[r2SCAN+D3(BJ)] W3TaS5Te3 [P3m1, #156], ε_biax = -2.25% in the (0001) plane: unit-cell parameter a = 3.264 Å, lattice parameter c = 26.14 Å, crystal density = 8.783 g/cm³, mean nearest-neighbour distance = 2.491 Å, d_min(Ta–first shell) = 2.449 Å, first-shell Ta bond distance (max.) = 2.456 Å
[DFT (r2SCAN)] Mg4Pt2Ag [R-3m], -2.4% biaxial strain in the (0001) plane: unit-cell parameter a = 4.403 Å, lattice parameter c = 21.91 Å, crystal density = 8.060 g/cm³, mean nearest-neighbour distance = 2.663 Å, d_min(Mg–first shell) = 2.619 Å, first-shell Mg bond distance (max.) = 3.369 Å
[DFT (r2SCAN)] LuTaO4 [Cmc21], +3% uniaxial strain along [001]: unit-cell parameter a = 3.801 Å, lattice constant b = 15.18 Å, lattice parameter c = 5.521 Å, crystal density = 8.755 g/cm³, mean nearest-neighbour distance = 2.001 Å, d_min(Ta–first shell) = 1.860 Å; vs measured: unstrained LuTaO4 (phase not stated): density 9.75 g/cm³
[DFT (PBEsol)] BaSrZr2O6 [Amm2]: unit-cell parameter a = 8.309 Å, lattice constant b = 5.877 Å, lattice parameter c = 5.894 Å, crystal density = 5.808 g/cm³, mean nearest-neighbour distance = 2.208 Å
[DFT (r2SCAN)] Au2Nb [P6/mmm, #191], ε_biax = -1.5% in the (11-20) plane: unit-cell parameter a = 4.623 Å, lattice parameter c = 2.707 Å, crystal density = 15.92 g/cm³, mean nearest-neighbour distance = 2.685 Å, d_min(Au–first shell) = 2.674 Å, first-shell Au bond distance (max.) = 3.031 Å; vs measured: unstrained Au2Nb (P6/mmm): a = 4.61, c = 2.72 Å (diffraction)
[HSE06+D3] C4H6O2 [P21/c, #14]: unit-cell parameter a = 3.890 Å, lattice constant b = 13.72 Å, lattice parameter c = 8.438 Å, crystal density = 1.305 g/cm³, mean nearest-neighbour distance = 1.118 Å, cell angle beta (conventional cell) = 103.3 degrees
[hybrid DFT (HSE06)] NaK2GeOF5 [I4mm, #107], ε_biax = +0.75% in the (110) plane: unit-cell parameter a = 5.834 Å, lattice parameter c = 8.496 Å, crystal density = 3.272 g/cm³, mean nearest-neighbour distance = 2.082 Å, d_min(K–first shell) = 2.904 Å, first-shell K bond distance (max.) = 3.032 Å
[DFT (r2SCAN)] Ir2Mo5Ti [P-4m2, #115]: unit-cell parameter a = 4.986 Å, lattice parameter c = 4.946 Å, crystal density = 12.32 g/cm³, mean nearest-neighbour distance = 2.538 Å, d_min(Mo–first shell) = 2.473 Å, first-shell Mo bond distance (max.) = 3.084 Å